Calculated properties

formula, symmetry, system, functional, result, measured
BaRu2SiP, I4mm, -, TASK, density of electronic states g(E) within roughly 0.2 eV on either side of the Fermi level 0.349 states/eV per atom, -
tantalum phosphide (TaP), Cmcm, "biaxial ε∥ = -1%, (001) plane", DFT-PBEsol, calculated electronic band gap 0.00 eV, "unstrained TaP (I41md): band gap = 0 eV (metallic, no gap)"
Ni2CuIn, P4/mmm, -, DFT-r2SCAN, bulk modulus B 161 GPa, -
AgIn2Cl7, R-3m, -, DFT-HSE06, calculated electronic band gap 1.33 eV, -
RuAl2, I4/mmm, -0.5% uniaxial strain along [001], DFT-r2SCAN, cell parameter a 3.126 angstrom; unit-cell edge length c 8.396 angstrom; ρ 6.277 g cm⁻³; average nearest-neighbor distance 2.585 angstrom; shortest Al–neighbor distance in the first coordination shell 2.585 angstrom; maximum first-shell bond length around aluminum 3.126 angstrom, unstrained RuAl2 (Fddd): density = 6.206 g/cm³ (X-ray)
K2PdH3Cl, Amm2, -, DFT-PBEsol, GH 9.65 GPa; E_Hill 23.01 GPa; median optical transition energy E_med 6.015 eV; Voigt-Reuss-Hill Poisson ratio ν_VRH 0.192; polycrystalline longitudinal elastic wave velocity vl 2.983 km/s, -
La2CuSi2, C2/m, -, DFT-PBEsol, E_f -0.68 eV atom⁻¹, -
PtSnMoTe6, P3m1, -, r2SCAN+rVV10, E_f -0.16 eV atom⁻¹, -
CdSnSeTe, -, "sheet, +2% biaxial strain in its plane", PET-OMat-S (machine-learned potential), strain energy per atom 3.007 meV per atom; mean normal membrane stress (tension positive) 0.599 N/m, -
Mg2Zr3O8, C2/m, -, SevenNet-l3i5 (machine-learned potential), E_f -3.01 eV atom⁻¹, -
Ti2RuSi2, P4/mbm, -1.6% [100] uniaxial strain, DFT-r2SCAN, volume per atom 14.5 Å³ per atom, -
zirconium monosulfide (ZrS), P4/nmm, -, DFT-r2SCAN, volume per atom 18.0 Å³ per atom, volume = 19.88 Å³/atom (diffraction)